kesterite CuAgZnSnS$_{4}$ was studied in PBEsol+D3(BJ)+U, where its average volume per atom equals 20 Å³ per atom.
trigonal Hf$_{4}$CN$_{3}$ (P$\bar{3}$m1, #164) (same cell size and shape as Nb$_{4}$CN$_{3}$) was studied in DFT-LDA, where its calculated band gap equals 0.0 eV.
Within r2SCAN meta-GGA, tetragonal SrCaSn$_{2}$N$_{4}$ (P4mm, #99) (remark: without LO-TO splitting) is found to have a highest-frequency Γ mode without LO–TO splitting of 708 cm-1.
Within PET-OMat-S (machine-learned potential), orthorhombic ordered MgAl$_{1.5}$In$_{1.5}$ (C222, #21) is found to have a bulk modulus K of 52 GPa.
tetragonal GdTi$_{2}$Mn$_{3}$ (P4/mmm, #123) was studied in MACE-MPA-0 (machine-learned potential) (remark: not the ground state), where its lowest q = 0 optical phonon frequency ν$_{opt}$ (minus sign if imaginary) equals 65.55 cm-1.
Sc4Sb3Se (Cmmm) was studied in OFR2, where its calculated band gap equals 0.0 eV.
rhombohedral ScRbO$_{2}$ (R$\bar{3}$m, #166) was studied in DFT (PBEsol), where its median optical transition energy equals 8.208 eV.
Within PBEsol+D3(BJ), monoclinic GeSe$_{2}$O$_{8}$ (C2/m, #12) is found to have a hole effective mass (harmonic mean over directions) of 3.780 mₑ.
Within r2SCAN meta-GGA, orthorhombic Ti$_{2}$VCN$_{2}$ (Imm2, #44) is found to have a mass density of 5.517 g/cm3, a ⟨d$_{NN}$⟩ of 2.077 Å, an a-axis length of 2.979 Å, a b lattice parameter of 4.214 Å, a lattice constant c of 8.952 Å and an average V-site bond length (6 nearest neighbors) of 2.105 Å.
Within mBEEF, MAX-phase Nb$_{2}$GaC (ε$_{biax}$ = +1.5% in the (0001) plane, all other strains zero) is found to have an electronic density of states near the Fermi level (within about 0.2 eV) of 0.435 states/eV per atom, an E$_{strain}$ of 9.729 meV/atom and a direction-averaged in-plane stress σ$_{ip}$ (positive for tension) of 6.426 GPa.
tetragonal Ti$_{2}$Bi (I4/mmm, #139) ((100) in-plane biaxial strain of +2%) was studied in MS0, where its electronic density of states near the Fermi level (within about 0.2 eV) equals 1.064 states/eV per atom.
Within HISS+SOC, trigonal Pb$_{2}$Be$_{4}$S$_{3}$Se$_{3}$ (P3m1, #156) is found to have an average volume per atom of 21 Å³ per atom.
Au3AsTe4 (I-42m) (+1.5% biaxial strain in the (001) plane) was studied in r2SCAN meta-GGA, where its out-of-plane strain normal to (001) equals -2.412 %.
Ta3NbHf2C6 (P3m1) was studied in OFR2, where its formation enthalpy equals -0.9 eV atom⁻¹.
Within DFT (PBEsol), tetragonal Nb$_{3}$FeRh$_{2}$ (P4/mmm, #123) is found to have a total magnetic moment per atom of 0.1 μ_B/atom.
monoclinic In$_{6}$P$_{4}$SbAs (Cm, #8) ((010) in-plane biaxial strain of +3%) was studied in r2SCAN meta-GGA, where its lowest q = 0 optical phonon frequency ν$_{opt}$ (minus sign if imaginary) equals 38.82 cm-1.
Within AM05, cubic SnRuGe (F$\bar{4}$3m, #216) (remark: without LO-TO splitting) is found to have a highest-frequency Γ mode without LO–TO splitting of 174 cm-1.
Within r2SCAN meta-GGA, rhombohedral Li$_{3}$MoO$_{3}$F$_{3}$ (R3, #146) (remark: without LO-TO splitting) is found to have a highest-frequency Γ mode without LO–TO splitting of 937 cm-1.
Within PET-OMAD-S (machine-learned potential), trigonal SrLaAg$_{2}$Ga$_{2}$ (P$\bar{3}$m1, #164) is found to have a lowest q = 0 optical phonon frequency ν$_{opt}$ (minus sign if imaginary) of 72.25 cm-1.
tetragonal Ba$_{4}$Ge$_{3}$O$_{10}$ (I4/mmm, #139) (uniaxial strain ε = -1.5% along [110]) was studied in PET-MAD-S 1.6+D3(BJ) (machine-learned potential), where its lowest q = 0 optical phonon frequency ν$_{opt}$ (minus sign if imaginary) equals 68.09 cm-1.
half-Heusler HfCoBi was studied in DFT (PBEsol), where its electron band mass equals 1.45 mₑ.
Within mBEEF, tetragonal Sr$_{2}$HfZrO$_{6}$ (I4/m, #87) is found to have an average volume per atom of 14 Å³ per atom.
triclinic Ge$_{4}$RuP$_{4}$ (P1, #1) (ε$_{biax}$ = +3% in the (001) plane, all other strains zero) was studied in r2SCAN meta-GGA (remark: without LO-TO splitting), where its highest-frequency Γ mode without LO–TO splitting equals 389 cm-1.
SnPtS4 (P-3m1) was studied in PBE0, where its calculated direct band gap equals 2.919 eV.
rhombohedral Sr$_{3}$Sc$_{4}$O$_{9}$ (R$\bar{3}$m, #166) was studied in DFT (PBEsol), where its average volume per atom equals 14 Å³ per atom.
monoclinic InGa$_{2}$AlSb$_{4}$ (C2/m, #12) was studied in optB88-vdW, where its electronic density of states near the Fermi level (within about 0.2 eV) equals 0.526 states/eV per atom.
tetragonal LaRh$_{2}$Si$_{2}$N (I4/mmm, #139) ((100) in-plane biaxial strain of +1.5%) was studied in r²SCAN+SOC, where its average volume per atom equals 16 Å³ per atom.
rhombohedral HfTi$_{2}$Se$_{6}$ (R$\bar{3}$, #148) was studied in rVV10, where its calculated band gap equals 0.0 eV.
w-BN (-4.5% axial strain along [11$\bar{2}$0] at fixed cross-section) was studied in PET-OMat-S (machine-learned potential), where its E$_{strain}$ equals 36.92 meV/atom and its uniaxial stress (tension positive) equals -46.62 GPa.
Within DFT (PBEsol), monoclinic ordered Sc$_{0.6}$Ga$_{0.4}$N (C2/m, #12) (same cell size and shape as Sc$_{3}$In$_{2}$N$_{5}$) is found to have a ⟨d$_{NN}$⟩ of 2.214 Å and an average Ga-site bond length (6 nearest neighbors) of 2.253 Å.
Co2Si (Fm-3m) (-2% biaxial strain in the (001) plane) was studied in DFT-LDA, where its average volume per atom equals 11 Å³ per atom. In the lab, unstrained Co2Si (Pnma) shows a volume of 10.89 Å³/atom (diffraction).
NiAgIn4 (P4/mmm) was studied in HSE06 hybrid DFT, where its formation enthalpy equals -0.1 eV atom⁻¹.